Au2Ba (space group I4_1/amd, #141)
functional: PET-OMat-S (machine-learned potential)
volume: 30 Å³/atom
experimental value: Au2Ba (P6/mmm): volume 27.44 Å³/atom (diffraction)

Al2Zn4Sc3 (0 0 1) surface (space group C2/m, #12), 21.8 Å film
functional: N12
remark: doubtful: it includes the strain energy of another functional's geometry
surface energy: 1.4 J/m2

AlInSc4N6 (space group Pmm2, #25), Sb incorporated on the N sublattice (SbN) (site 1 of 6), 1 in 24
functional: HSE06
calculated widest gap near the Fermi level: 1.513 eV
calculated gap between filled and empty levels: 1.513 eV

Cu2Mg2Ca (space group I4/mmm, #139)
functional: r2SCAN
lattice constant a: 4.196 Å
lattice constant c: 11.61 Å

Cu2Pd5AgFe (space group Fmm2, #42)
functional: PBEsol+DMFT
largest lasting moment of a d shell in the paramagnet: 2.943 μB
largest instantaneous moment of a d shell: 3.048 μB

PdCa4N2 (space group Cmcm, #63)
functional: r2SCAN+D3(BJ)-ATM
formation energy: -0.9 eV/atom

Pb2AcNaSe3S (space group Imm2, #44)
functional: PBEsol
hole mass (harmonic mean over directions): 0.271 m_e
energy of mixing from NaAcPb2S4 and NaAcPb2Se4 in the I-4m2 structure: 0.467 meV/atom

CuAg5 (0 1 0) surface (space group Amm2, #38), 5.6 Å film
functional: r2SCAN
density of states within about 0.2 eV of the Fermi level: 0.360 states/eV per atom

PbAgNaSe2 (space group P2/c, #13)
functional: PBEsol
mean electron effective mass: 0.27 m_e

AlCoLa2O6 (space group R-3, #148), Zn incorporated on the Co sublattice (ZnCo), 1 in 4
functional: PBEsol+SOC
net spin moment of the cell: 0.962 μB
largest spin moment on one atom: 0.259 μB
largest orbital moment on one atom, in size: 0.042 μB

Zr2MnIn2S6 (0 1 0) surface (space group C2/m, #12), 5.4 Å film
functional: AM05
remark: not the ground state; doubtful: it includes the strain energy of another functional's geometry
surface energy: 1.0 J/m2

orthorhombic Mo2C
functional: r2SCAN+SOC
density of states within about 0.4 eV of the Fermi level: 0.549 states/eV per atom

Zn4HgS4Se (1 0 0) surface (space group Imm2, #44), 7.8 Å film
functional: PBEsol
surface energy: 0.4 J/m2

W12AlNb2 (space group I4/m, #87)
functional: HSE06
density of states within about 0.4 eV of the Fermi level: 0.479 states/eV per atom
energy of mixing from AlW4 and NbW4 in the I4/m structure: 32.68 meV/atom

HfSr2Te4 (space group Pbam, #55)
functional: LDA
remark: doubtful: it includes the strain energy of another functional's geometry
formation energy: -1.3 eV/atom

SnGe11 (space group Pmm2)
functional: mBEEF
density of states within about 0.4 eV of the Fermi level: 0.026 states/eV per atom

Sn2GeSi3N8 (space group R3m), neutral Si vacancy, 28-atom cell
functional: r2SCAN
largest spin moment on one atom: 0.606 μB

C14 Zn2Ti (space group P6_3/mmc, #194), Ga incorporated on the Zn sublattice (GaZn) (12-fold site), 1 in 24
functional: BLYP
remark: doubtful
net spin moment of the cell: 12.76 μB

MnAs2F12 (space group P-1, #2)
functional: rVV10
remark: doubtful
hole mass (harmonic mean over directions): 4.694 m_e

WTiCN (space group P3, #143), neutral missing W atom (VW) (next to 3 C and 3 N), 36-atom cell, from the pure elements
functional: r2SCAN
remark: doubtful: the cells may differ in a second way, such as a distortion that only some of them made, so their differences needn't come from the stated change
formation energy: 6.1 eV

PdRb2H4 (space group P4_2/mnm, #136)
functional: HSE06
mean electron effective mass: 0.93 m_e

RuTaHf2 (1 1 0) surface (space group P4/mmm, #123), 6.8 Å film
functional: PET-MAD-S 1.6 (machine-learned potential)
surface energy: 2.3 J/m2

Al5InSbAs5 (space group Pm, #6)
functional: LDA
volume: 24 Å³/atom

Co4TaZr (space group F-43m, #216), Hf incorporated on the Zr sublattice (HfZr), 1 in 4
functional: r2SCAN+rVV10
density of states within about 0.4 eV of the Fermi level: 1.037 states/eV per atom
spin polarisation near the Fermi level: 2.47 %
net spin moment of the cell: 19.83 μB
largest spin moment on one atom: 1.436 μB

V2Cu2MgO8 (space group C2/m, #12)
functional: HISS
remark: not the ground state
largest spin moment on one atom: 0.760 μB

CoUSrBaO6 (space group F-43m, #216)
functional: HSE06
remark: doubtful: the cell and its end members may not have kept one structure
energy of mixing from Ba2UCoO6 and Sr2UCoO6 in the Fm-3m structure: 4.177 meV/atom

KAsS3 (space group P2_1, #4), neutral missing K atom (VK), 30-atom cell
functional: LDA
calculated widest gap near the Fermi level: 1.706 eV
calculated gap between filled and empty levels: 0.000 eV

Cu2BeBr4 (space group I-42m, #121)
functional: PET-MAD-S 1.6 (machine-learned potential)
lowest optical phonon at the zone centre (negative if imaginary): 51.94 cm⁻¹

Ga2Al2Mn3YO12 (space group C2/m, #12)
functional: vdW-DF-cx+U
remark: not the ground state
calculated band gap: 2.7 eV

Ta4Ti3C7 (space group R3m), Ag substituting for Ti (site 3 of 3), 11.1% Ag
functional: r2SCAN
density of states within about 0.4 eV of the Fermi level: 0.294 states/eV per atom

In2Se (0 0 1) surface (space group Cmcm, #63), 6.0 Å film
functional: SOGGA
density of states within about 0.2 eV of the Fermi level: 0.348 states/eV per atom

BaBi2O6 (space group P-31m)
functional: HSE06
formation energy: -1.3 eV/atom